As measured, CdS (F-43m) has a highest zone-centre phonon of 246 cm⁻¹ (film, 4.1 nm, 100 K, in situ resonant Raman). At the DFT (PBEsol) level, wurtzite CdS (remark: without LO-TO splitting) shows a highest Γ-point phonon frequency of 296 1/cm.